DFT results

Formula & Space group & System & expt. & Functional & Cell volume per atom [Å³/atom] \\
\hline
Ca$_2$AsI & P3m1 & - & Ca2AsI (R-3m): volume = 31.10 Å³/atom (diffraction) & r2SCAN & 34.5 \\
Ir$_8$Zr & I4/mmm & - & - & PET-OMat-S (machine-learned potential) & 15.2 \\
Ag$_4$Pd$_2$Ti & C2/m & +0.5% [010] uniaxial strain & - & PBEsol & 15.8 \\
La$_2$GeBr$_2$ & R$\bar{3}$m & - & - & r2SCAN+rVV10 & 33.4 \\
Sb$_2$STe$_2$ & Cm & P = 4.5 GPa & - & r2SCAN+D3(BJ) & 26.4 \\
Cr₂MoN₄V & P-6m2, hexagonal & P-6m2 order with 9% unlike pairs & - & PBEsol & 8.5 \\
LiNCO & Cmcm & - & - & r2SCAN+D3(BJ) & 10.1 \\
HfSn4S4Se6 & P3m1 & - & - & rev-vdW-DF2 & 24.8 \\
Ti$_7$Ir & Fmmm & - & - & r2SCAN & 16.5 \\
Al$_5$Rh$_4$Ta & P4/mmm & - & - & r2SCAN & 13.9 \\
HfS2 & P63/mmc & - & - & rev-vdW-DF2 & 21.9 \\
Mn2Ag2AsS6 & C2 & - & - & PBEsol & 17.8 \\
Zn$_2$Cd$_2$SeTe$_3$ & Fmm2 & C2 ordering & - & PET-OMat-S+D3(BJ) (machine-learned potential) & 29.8 \\
NbCo2Al3 & P4/mmm & - & - & LDA & 12.6 \\
InB3P3As & Cm & -1% biaxial strain in the (001) plane & - & PBEsol & 15.0 \\
Si & C2/m & - & Si (Fd-3m): volume = 20.02 Å³/atom (298 K, diffraction) & PBEsol & 20.8 \\